Calculated properties

compound; space group; case; functional; remark; result; observed
BaLi3N4NbSr; Cc, no. 9; -; HSE06; -; total magnetic moment per atom 0.00 μB/atom; -
ordered AgIn0.5Ga0.5TeSe; Pc, no. 7; (010) face; r2SCAN; -; surface energy per unit area 0.26 J m⁻²; -
AuH3Rb; I4/mmm, no. 139; -; r2SCAN+rVV10; -; incompressibility 20 GPa; -
ordered W0.5Mo0.5I2; Cmc21, no. 36; (311) face; r2SCAN; may be polar; surface energy per unit area 0.11 J m⁻²; -
Co2GaLa6; Immm, no. 71; -; r2SCAN; the magnetic order is undecided; "max. atomic moment 0.86 Bohr magnetons; spontaneous magnetization 0.00 T; Fermi-level spin polarization magnitude 0.00 %; energy change from FM to the most stable non-FM ordering -3 meV per magnetic atom"; -
Al2Cu2Ga7GeW4; P-42m, no. 111; -; r2SCAN; -; V/N 14.5 Å³/atom; -
HgVO3; P-1; -; HSEsol; -; formation enthalpy -1.78 eV atom⁻¹; -
AsPb2Si; R-3m, no. 166; -; optB86b-vdW; -; total magnetic moment per atom 0.00 μB/atom; -
CaCuO2; Cmcm, no. 63; -; r2SCAN+U; -; incompressibility 116 GPa; CaCuO2 (P4/mmm): bulk modulus = 96 GPa
Cu3Na6O12SnTi2; C2/m, no. 12; -; HSE06, on the structure from r2SCAN; -; electronic dielectric constant 3.86; -
Mo3Tc5Zr4; P-6m2, no. 187; spin-orbit: if heavy; r2SCAN; -; "ρ_ph(300 K) along the best-conducting direction (r2SCAN, SOC-corrected where applicable) 195.74 μΩ·cm; ratio of worst-direction to best-direction resistivity in r2SCAN, after any SOC correction 1.08; electrical resistivity due to phonon scattering at 77 K in the Ziman approximation, using r2SCAN with any correction for spin-orbit interaction 36.03 μΩ·cm; (1/ρ)(dρ/dT) of the phonon-limited resistivity at 300 K in r2SCAN with any SOC correction 0.355 % per K; Drude relaxation time at 300 K (r2SCAN, with any spin-orbit correction) 2.7 fs; plasma frequency (r2SCAN, with any SOC correction) 2.96 eV"; -
Mg2AsN3; Cmc21; -; HSE06; -; V/N 11.9 Å³/atom; -
SeTe3; P3121, no. 152; -; r2SCAN+rVV10; -; V/N 32.6 Å³/atom; -
Ba4GaN4Zn; I41/amd, no. 141; -; r2SCAN+rVV10; -; "theoretical density 5.56 g/cm3; signed distance to the hull of all other phases (positive above) 59 meV/atom; cohesion energy 3.92 eV atom⁻¹; electronic density of states at the Fermi level N(E_F) 0.31 per eV per atom"; -
Cu2AuVSe4; P-3m1; -; r2SCAN; -; V/N 21.2 Å³/atom; -
ordered Cs0.5K0.5AlO2; Pbca, no. 61; (011) face; r2SCAN+rVV10; -; surface energy per unit area 1.21 J m⁻²; -